WV4Ta (F-43m) by HSE03 -> calculated band gap 0.0 eV
In3AlSbAs3 (Pm) by B1WC -> calculated band gap 0.3 eV
SnHgAgCuSe4 (I-4) by PET-MAD-S 1.6 (machine-learned potential) -> bulk modulus 52 GPa
AuMoHf2 (Fm-3m) by GGA-PBEsol (remark: without LO-TO splitting) -> highest zone-center phonon 179 cm⁻¹
AlYCO (P63mc) by MACE-MPA-0+D3(BJ) (machine-learned potential) -> volume 13 Å³ per atom
Sc2PbS4 (R-3m) by DFT-LDA -> hole mass (harmonic mean over directions) 0.795 m_e
D019 GaFe3 (P63/mmc) by r2SCAN meta-GGA -> volume 12 Å³ per atom; vs measured: GaFe3 (Pm-3m): volume 12.67 Å³/atom (diffraction)
CdK2SiS3Te (Cm), using the Ag2CdSiS3Te cell parameters by r2SCAN meta-GGA (remark: without LO-TO splitting) -> highest zone-center phonon 591 cm⁻¹
Ba4SnGe3O12 (P1) by HSE06 hybrid DFT -> formation energy -2.3 eV per atom
Cs2N3I (P4/mbm) by PET-MAD-S 1.6 (machine-learned potential) -> formation energy -0.8 eV per atom
Y2O2Te (P-3m1) by r2SCAN meta-GGA (remark: without LO-TO splitting) -> highest zone-center phonon 456 cm⁻¹
Y2SiTe (I41/amd) by MACE-MPA-0 (machine-learned potential) -> lowest optical phonon at the zone centre (negative if imaginary) 65.55 cm⁻¹
Cu2SnS3 (Imm2), +1% biaxial strain in the (001) plane by HISS (remark: doubtful) -> calculated band gap 1.1 eV
AlVO4 (F-43m) by r2SCAN meta-GGA (remark: doubtful) -> hole mass (harmonic mean over directions) 1.819 m_e
Fe2CuIO6 (R3) by r2SCAN meta-GGA -> lowest optical phonon at the zone centre (negative if imaginary) -28.41 cm⁻¹
Al5GaAs6 (C222) by DFT-LDA -> calculated smallest direct gap 1.316 eV
YSc2 (I4/mmm) by OFR2 -> density of states within about 0.2 eV of the Fermi level 1.903 states/eV per atom, mean Fermi velocity 2.290 10⁵ m/s
Sn2Au2La (I4/mmm) by GGA-PBEsol -> density of states within about 0.2 eV of the Fermi level 0.325 states/eV per atom
B19 AuTi martensite by GGA-PBEsol -> volume 16 Å³ per atom; vs measured: AuTi (Pm-3m): volume 17.23 Å³/atom (diffraction)
SnHgCuAgTe4 (I-4) by PET-OMAD-S (machine-learned potential) -> shear modulus (Hill average) 13.66 GPa, Young's modulus (Hill average) 37.21 GPa, elastic constant C11 56.33 GPa, elastic constant C12 40.02 GPa, elastic constant C13 39.70 GPa, elastic constant C33 53.69 GPa
MoPt2-type Ni2V, +1.6% biaxial strain parallel to (010), zero out-of-plane strain by MEAM (force field) (remark: doubtful: it relaxed to a cell whose proportions differ from the given one's by over 8%) -> energy relative to the unstrained cell 9.879 meV/atom, mean in-plane stress, positive in tension 7.800 GPa
InCrBi2O6 (R3) by SevenNet-l3i5 (machine-learned potential) -> elastic constant C44 45.42 GPa, Poisson's ratio (Hill average) 0.324, longitudinal speed of sound in a polycrystal 4.457 km/s, transverse speed of sound in a polycrystal 2.274 km/s, elastic Debye temperature 317.1 K
MgCd3SeTe3 (Pm) by TASK -> electron effective mass 0.18 electron masses
La2SrO4 (Cmcm) by HSE06 hybrid DFT -> calculated smallest direct gap 4.092 eV